Calculated properties

Calculations on FeIr3Pd3Pt [#25] with DFT (r2SCAN) yield a mean atomic volume of 14.4 Å3/atom.
Calculations on SrHg2Ga2 [P4/nmm] (-2% biaxial strain in the (110) plane) with PET-OMat-S (machine-learned potential) yield a mean atomic volume of 24.7 Å3/atom.
Calculations on CuInO6Sn2 [#146] with DFT (PBEsol) yield a mean atomic volume of 12.3 Å3/atom.
With SevenNet-0+D3(BJ) (machine-learned potential), we obtain for KO3Ta [#221] (started as P4mm) a mean atomic volume of 12.9 Å3/atom. Experiment gives KO3Ta (Pm-3m) a volume of 12.69 Å³/atom (298 K, diffraction).
With DFT (r2SCAN), we obtain for AuHf2Pt3Zr2 [#38] a mean atomic volume of 19.1 Å3/atom.
Calculations on MgO4Y2 [#64] with vdW-DF2 yield a mean atomic volume of 13.2 Å3/atom.
Calculations on AgTa [#129] with DFT (PBEsol) yield a mean atomic volume of 17.3 Å3/atom.
With PET-OMat-S (machine-learned potential), we obtain for Ti2Te3 [R-3] (+3% biaxial strain in the (10-10) plane) a mean atomic volume of 26.7 Å3/atom.
With DFT (r2SCAN), we obtain for Ag2HfO6Te [#146] a mean atomic volume of 13.8 Å3/atom.
With DFT-LDA, we obtain for Ag2Sb4Sr3Zn2 [#164] a mean atomic volume of 26.4 Å3/atom.
With PET-OMat-S (machine-learned potential), we obtain for Zr2TeSe [Pmc21] a mean atomic volume of 22.9 Å3/atom.
Calculations on RhSn2 [#225] with PET-OMat-S (machine-learned potential) yield a mean atomic volume of 22.0 Å3/atom. In the lab, RhSn2 (I4/mcm) shows a volume of 19.25 Å³/atom (diffraction).
With DFT-LDA, we obtain for GeMn3 [#221] (spins up-up-down) a mean atomic volume of 11.5 Å3/atom.
With DFT (PBEsol), we obtain for CuMn2Ni2Pd [#139] (I4/mmm order with 67% unlike pairs) a mean atomic volume of 12.3 Å3/atom.
Calculations on AuCoPd2Sn2 [#156] with DFT (r2SCAN) yield a mean atomic volume of 16.4 Å3/atom.
With HSE06+D3, we obtain for AgGaP2Se6 [P-31c] (-0.5% biaxial strain in the (0001) plane) a mean atomic volume of 23.8 Å3/atom. Experimentally, unstrained AgGaP2Se6 (P-31c) has a volume of 23.44 Å³/atom (diffraction).
With hybrid DFT (HSE06), we obtain for Al2N4SnZn [#6] a mean atomic volume of 11.9 Å3/atom.
With MACE-MPA-0 (machine-learned potential), we obtain for Co2FeNi2 [#160] (-0.75% biaxial strain in the (0001) plane) a mean atomic volume of 11.0 Å3/atom.
Calculations on C16H20S2 [#2] (at 2 GPa) with r2SCAN+D3(BJ) yield a mean atomic volume of 8.1 Å3/atom.
Calculations on CuLa3Se7Sn [#173] (+2% biaxial strain in the (0001) plane) with PET-OMAD-S (machine-learned potential) yield a mean atomic volume of 26.4 Å3/atom.
With MACE-MPA-0 (machine-learned potential), we obtain for wurtzite-stannite Ag2HgSe4Sn (+2% uniaxial strain along [001]) a mean atomic volume of 29.5 Å3/atom. In the lab, unstrained Ag2HgSe4Sn (Pmn21) shows a volume of 27.13 Å³/atom (diffraction).
Calculations on face-centered cubic Rh (+2% biaxial strain in the (110) plane) with hybrid DFT (HSE06) yield a mean atomic volume of 13.9 Å3/atom. In the lab, unstrained Rh (Fm-3m) shows a volume of 13.75 Å³/atom (diffraction).
Calculations on Ti4GaC3 [P63/mmc] (+1% biaxial strain in the (0001) plane) with DFT (r2SCAN) yield a mean atomic volume of 12.1 Å3/atom.
Calculations on C5Ti2WZr2 [#166] (at 4 GPa) with DFT (PBEsol) yield a mean atomic volume of 10.9 Å3/atom.